Calculated properties

HSE predicts that YScInN3 [P3m1] has a calculated Eg of 2.26 eV.
HSE06@PBE gives AlGa3In2N6 [P31m] (+3% [1-100] uniaxial strain) a calculated Eg of 2.25 eV.
GGA-PBE gives ZrTa2NbN4 [Cmmm] a calculated Eg of 0.00 eV.
revPBE gives AlInN7Sc5 [Cm] (biaxial ε∥ = -1.6%, (001) plane) a calculated Eg of 0.72 eV.
r²SCAN gives LaO6Ti2Yb [P4/mmm] (remark: 4f levels left out) a calculated Eg of 0.00 eV.
GGA-PBEsol predicts that potassium dichloroargentate [Cm] has a calculated Eg of 1.96 eV.
LDA gives HfSe6Zr2 [C2/m] (+2.4% [100] uniaxial strain) a calculated Eg of 0.00 eV.
GGA-PBE predicts that ordered ScIn0.5Ga0.5O3 [P-3m1] (biaxial ε∥ = +2%, (0001) plane) has a calculated Eg of 1.92 eV.
rSCAN predicts that ordered NaTa0.5Nb0.5O3 [Fm-3m] (12 GPa) has a calculated Eg of 2.43 eV.
HSE06@PBE predicts that a sheet of BiSbSe3 has a calculated Eg of 1.04 eV.
AM05+SOC predicts that B2 PtTi [Pm-3m] (3 GPa) has a calculated Eg of 0.00 eV.
r²SCAN gives CuRh [P-6m2] (at the lattice parameters of NiCu) a calculated Eg of 0.00 eV.
r2SCAN+D3(BJ) gives ordered Sr0.5Ca0.5RuO3 [I-42m] (+3% [110] uniaxial strain) a calculated Eg of 0.00 eV.
GGA-PBEsol predicts that titanium dioxide-II has a calculated Eg of 2.56 eV. Experiment gives TiO2 (Pbcn) a band gap of 3.18 eV (powder, nanostructure, valence-loss EELS and UV-VIS diffuse reflectance).
LDA gives α-stannous pyrophosphate [P2_1/c] a calculated Eg of 3.14 eV.
PBEsol0 gives rhombohedral barium titanate (-1% [0001] uniaxial strain) a calculated Eg of 4.70 eV. When BaTiO3 (perovskite) is measured, the band gap is 3.2 eV (approximate, undoped).
PBE0 predicts that ordered Sc0.8Al0.2N [R-3m] has a calculated Eg of 1.80 eV.
LDA gives Sc2SeTe2 [I-4m2] a calculated Eg of 0.00 eV.
HSE06@PBE predicts that CdGeO3 [R-3c] (+2% biaxial strain in the (0001) plane, other dimensions held) has a calculated Eg of 2.23 eV.
r²SCAN predicts that Pb3STe2 [I4/mmm] (+1.6% (001) biaxial strain, out-of-plane dimension fixed) has a calculated Eg of 0.70 eV.
GGA-PBEsol gives Al2NV3 [P4_132] a calculated Eg of 0.00 eV.
HSE06@PBE predicts that ordered Sn0.25Si0.75O2 [R3m] (2.5 GPa) has a calculated Eg of 5.28 eV.
PBEsol+D3(BJ) predicts that rock-salt gallium nitride has a calculated Eg of 0.48 eV. In experiments on GaN (P63mc), the band gap is 3.5 eV (bulk).
r2SCAN0 gives Cd2MgSe3 [P3m1] (+4.5% [1-100] uniaxial strain) a calculated Eg of 2.84 eV.
HSE06@PBE predicts that orthorhombic cadmium diphosphide has a calculated Eg of 2.06 eV. Measurements on CdP2 (P43212) find a band gap of 2.02 eV (single crystal, 293 K).
LDA predicts that ordered Sn0.25Ge0.75Se0.5Te0.5 [Pm] has a calculated Eg of 0.27 eV.
GGA-PBE predicts that GaGeInSe4 [I-4m2] has a calculated Eg of 0.00 eV.
HSE predicts that a sheet of PbS2Se2Zr has a calculated Eg of 0.00 eV.
r2SCAN+rVV10 predicts that a sheet of zirconium diselenide has a calculated Eg of 0.68 eV.
HSEsol gives indium nitride (+0.75% [11-20]/[0001] shear strain) a calculated Eg of 0.66 eV. Experiment gives unstrained InN (wurtzite, P63mc) a band gap of 0.69 eV (0 K).
HSE06@PBE gives a sheet of GeSb2Se4 (-0.75% equibiaxial in-plane strain) (remark: doubtful: the step to a band edge, which was taken from another method's bands, may not hold here) a calculated Eg of 0.62 eV.
HSE06@PBE gives a sheet of BiSb3Se6 a calculated Eg of 1.00 eV.